Simulation summary

MgSc₂SnO₆ (Imm2, no. 44) by r2SCAN => mean atomic volume 12.0 Å3/atom
Ti₄ZnPbC₂ (P6̄m2, no. 187) by PBEsol => mean atomic volume 14.3 Å3/atom
InI3 (P21/c), +1.5% biaxial strain in the (001) plane by rev-vdW-DF2 => mean atomic volume 43.5 Å3/atom
Cu3Au-type Pt₃In by PBE => mean atomic volume 16.7 Å3/atom; vs experimental value: volume = 15.86 Å³/atom (diffraction)
ordered HgTe₀.₅S₀.₅ (P4/mmm, no. 123) by PBE (remark: doubtful) => mean atomic volume 24.4 Å3/atom
cubic germanium selenide by PW91 => mean atomic volume 22.8 Å3/atom; vs experimental value: GeSe (Pnma): volume = 22.57 Å³/atom (diffraction)
Ge₂Al₂Se₅ (P3̄m1, no. 164) by rev-vdW-DF2 => mean atomic volume 22.0 Å3/atom
LaAu₃SiAl (P2/m, no. 10), uniaxial strain ∥ [100]: -1.5% by PBEsol => mean atomic volume 18.9 Å3/atom